Calculated properties

When orthorhombic SnV₃C₂Ge₂ (Pmm2) is calculated with GGA-PBEsol, the lowest optical phonon frequency at Γ (imaginary shown as negative) is -45.66 cm-1.

We ran HSE06+D3(BJ) on trigonal HfPtSSe₃ (P3m1) and found that its computed Eg is 0.87 eV.

When orthorhombic Y₂InGe (Amm2) is calculated with SevenNet-0 (machine-learned potential), the lowest optical phonon frequency at Γ (imaginary shown as negative) is 58.94 cm-1.

When cubic BaO₂ (barium dioxide) (Pa-3) is calculated with r2SCAN meta-GGA, the computed Eg is 3.02 eV.

When tetragonal Mg₆InAl (P4/mmm) is calculated with M06-SX, the computed Eg is 0.00 eV.

When half-Heusler LiAlSn is calculated with GGA-PBEsol (remark: without LO-TO splitting), the highest optical phonon frequency at Γ is 281 cm-1.

We ran r2SCAN meta-GGA on hexagonal PtIr₂Cu₃ (P-6m2) and found that its DOS within ~0.2 eV of EF is 1.023 states/eV per atom.

We ran GGA-PBEsol on CaLaNi2Si4 (Amm2) (+2% biaxial strain in the (100) plane) and found that its volume per atom is 17.4 Å³ per atom.

We ran LMBJ on orthorhombic In₅P₄Sb (Imm2) and found that its directional harmonic mean hole mass ⟨1/mh*⟩⁻¹ is 0.353 m_e.

We ran HSE06 hybrid DFT on cubic Hf₃SiO₈ (P-43m) and found that its volume per atom is 10.2 Å³ per atom.

When HfPt2Au (I4/mmm) (-1% biaxial strain in the (001) plane) is calculated with HSE06 hybrid DFT, the lowest optical phonon frequency at Γ (imaginary shown as negative) is 109.9 cm-1.

As measured, unstrained Be3N2 (Ia-3) has a volume of 6.75 Å³/atom (diffraction). When hexagonal Be₃N₂ (triberyllium dinitride) (P6₃/mmc) (biaxial ε∥ = +1.2%, (0001) plane) is calculated with PET-OMAD-S (machine-learned potential), the volume per atom is 6.9 Å³ per atom.

We ran PET-OMat-S (machine-learned potential) on In2Ga3As5 (Imm2) and found that its E_form is -0.28 eV/atom.

When CsNa2BiBr6 (R3) is calculated with GGA-PBEsol (remark: without LO-TO splitting), the highest optical phonon frequency at Γ is 167 cm-1.

We ran GGA-PBEsol on hexagonal LaZnSi (P-6m2) (biaxial ε∥ = +2%, (0001) plane) and found that its lowest optical phonon frequency at Γ (imaginary shown as negative) is 110.8 cm-1.

When orthorhombic Cs₂AgTaSe₄ (Fddd) ([010] axis strained uniaxially by -1%) is calculated with r2SCAN meta-GGA (remark: without LO-TO splitting), the highest optical phonon frequency at Γ is 283 cm-1.

When rhombohedral Cd₃Sn₂Se₂Te₃ (R3m) (in the Pb₃Sn₂Se₂Te₃ lattice) is calculated with GGA-PBEsol, the DOS within ~0.2 eV of EF is 0.123 states/eV per atom.

We ran HSE06 hybrid DFT on rhombohedral Ga₄AlBN₆ (R3) (under 8 GPa) and found that its volume per atom is 9.8 Å³ per atom.

When monoclinic Gd₂Si₂O₇ (gadolinium disilicate) (C2/m) (biaxial ε∥ = -0.75%, (100) plane) is calculated with GGA-PBEsol, the total magnetic moment per atom is 1.27 μB/atom.

We ran SevenNet-0 (machine-learned potential) on cubic MgTaIrZn (F-43m) and found that its E_form is -0.32 eV/atom.

We ran HSE06 hybrid DFT on orthorhombic LuAlTa₂O₈ (Cmmm) (in the ScAlTa₂O₈ lattice) and found that its computed smallest direct gap is 4.117 eV.

We ran r2SCAN meta-GGA on orthorhombic Mg₂Cd₃ZnSe₆ (C222) (remark: without LO-TO splitting) and found that its highest optical phonon frequency at Γ is 297 cm-1.

When Pd (Fm-3m) (-1.6% uniaxial strain along [111]) is calculated with GFN1-xTB (tight binding), the E_strain is 0.549 meV/atom and the σ_uniaxial (tensile > 0) is -1.136 GPa.

We ran PET-OMAD-S (machine-learned potential) on tetragonal Cs₃KTe₂ (P-4m2) and found that its volume per atom is 53.7 Å³ per atom.

When tetragonal NaCuC₂ (P4/mmm) ([100] axis strained uniaxially by -1%) is calculated with DFT-LDA, the computed Eg is 1.00 eV.

We ran HSE06+D3(BJ) on monoclinic Sb₂OSe₂ (C2/m) (remark: without LO-TO splitting) and found that its highest optical phonon frequency at Γ is 612 cm-1.

We ran AM05 on tetragonal Ti₂FeIr₂PdAl₂ (P-4m2) (biaxial ε∥ = +2%, (001) plane) and found that its DOS within ~0.2 eV of EF is 0.530 states/eV per atom, its spin polarization near the Fermi level is 40.36 % and its maximum site-projected spin moment is 0.757 μB.

We ran PET-MAD-S 1.6 (machine-learned potential) on orthorhombic BeCd₂S₃ (Cmc2₁) and found that its volume per atom is 20.9 Å³ per atom.

We ran MACE-MPA-0 (machine-learned potential) on rhombohedral Na₂BaSnBr₆ (R3) and found that its volume per atom is 35.7 Å³ per atom.

When Fr6O2IBr (P-6m2) is calculated with HISS (remark: doubtful: it includes the strain energy of another functional's geometry), the ΔH_mix relative to Fr₃OI (P63/mmc) and Fr₃OBr (P63/mmc) is 2.024 meV/atom.

When rhombohedral ScCa₂BiO₆ (R3) (under +1.12% shear between [0001] and [11-20]) is calculated with GW (G₀W₀@HSE06), the computed Eg is 4.68 eV.

When monoclinic NbSe₂I₂ (C2/m) is calculated with HSE06+D3, the cell length a is 7.120 angstrom, the lattice constant b is 11.99 angstrom, the c-axis length is 7.633 angstrom, the density is 5.494 g/cm³, the mean NN distance is 2.613 angstrom and the angle β between the conventional lattice vectors a and c is 110.6 °.